First-principles data

According to DFT-HSE06, the (0001) hexagonal GdCd3 surface (No. 194) (4.9 Å thick film) (remark: doubtful: it includes the strain energy of another functional's geometry) has a surface energy of 0.77 J/m2.
According to DFT-PBEsol, tetragonal SrMnNiGe2 (No. 119) has a DOS near E_F (about ±0.4 eV) of 0.657 states/eV per atom, a DOS spin polarization near E_F of 7.05 % and a largest local magnetic moment (spin contribution) of 2.769 Bohr magnetons.
According to r2SCAN+D3(BJ), the (100) tetragonal GaAl2N3 surface (No. 119) (9.4 Å thick film) has a computed minimum vertical band gap of 2.941 eV. In the lab, GaAl2N3 (alloy, P63mc) shows a band gap of 4.87 eV (film, optical transmittance and reflectance).
According to MACE-MPA-0 (machine-learned potential), ScWCr4 (F-43m) has a formation enthalpy of 0.06 eV/atom.
According to rigid-ion Morse (force field), orthorhombic ZnTiO3 (No. 36) (remark: doubtful: it relaxed to a cell whose proportions differ from the given one's by over 8%) has a Hill-averaged shear modulus G_H of 86.03 GPa, an E_Hill of 222.6 GPa, a Poisson's ratio (Hill) of 0.294, a polycrystalline longitudinal elastic wave velocity v_l of 7.528 km s⁻¹, a transverse sound velocity v_t of the polycrystalline aggregate of 4.067 km s⁻¹ and a Debye temperature (elastic) of 621.2 K.
According to r2SCAN+rVV10, hexagonal VNi3 (No. 194) has a DOS near E_F (about ±0.4 eV) of 0.845 states/eV per atom.
According to DFT-PBEsol, phosphorus on the sulfur site (PS) in triclinic HgZnC4N4S4 (No. 1) (1-in-8 replacement) (remark: doubtful: it relaxed to a cell whose proportions differ from the given one's by over 8%) has a total magnetic moment per cell of 1 Bohr magnetons and a largest local magnetic moment (spin contribution) of 0.213 Bohr magnetons.
At the DFT-HSE06 level, silicon on the antimony site (SiSb) in hexagonal LaAgSb (No. 194) (1-in-12 replacement) shows a computed energy separation between the highest filled and lowest empty states of 0.000 eV.
At the SevenNet-l3i5 (machine-learned potential) level, a neutral Li interstitial in PbGe2Br6 (R-3m) (36-atom cell, from the pure elements) (remark: doubtful: it includes the strain energy of another functional's geometry) shows a formation energy E_f of -1.67 eV.
According to DFT-PBEsol, gallium on the palladium site (GaPd) in B2 PdAl (No. 221) (12.5% Ga-doped) has a DOS near E_F (about ±0.4 eV) of 0.271 states/eV per atom.
According to DFT-PBEsol, a neutral bismuth vacancy (VBi) in rhombohedral Sc2BiTe (No. 166) (simulation box of 28 atoms) has a DOS near E_F (about ±0.4 eV) of 0.623 states/eV per atom.
At the DFT-r2SCAN level, a neutral Si vacancy (next to 4 Mo, 5 Si and 1 W) in NbWMo2Si8 (I4/mmm) (24-atom cell) shows a DOS near E_F (about ±0.4 eV) of 0.374 states/eV per atom.
According to vdW-DF2, an atomically thin sheet of monoclinic HfTeSe4 (No. 10) (3 layers thick) has a computed energy band gap of 0.94 eV.
According to MACE-MPA-0 (machine-learned potential), Pt2Co5Cu (Cmmm) has a transverse sound velocity v_t of the polycrystalline aggregate of 2.814 km s⁻¹ and a Debye temperature (elastic) of 403.9 K.
At the PET-OMat-S (machine-learned potential) level, neutral antisite germanium on the manganese sublattice (GeMn) (next to 8 Mn and 4 Si) in tetragonal Mn6GeSi (No. 123) (32-atom supercell, referenced to the pure elements) shows a formation energy E_f of 0.58 eV.
According to DFT-PBEsol, monoclinic Ta2MoGe2Si4 (No. 5) has an atomic volume of 14.5 A^3/atom.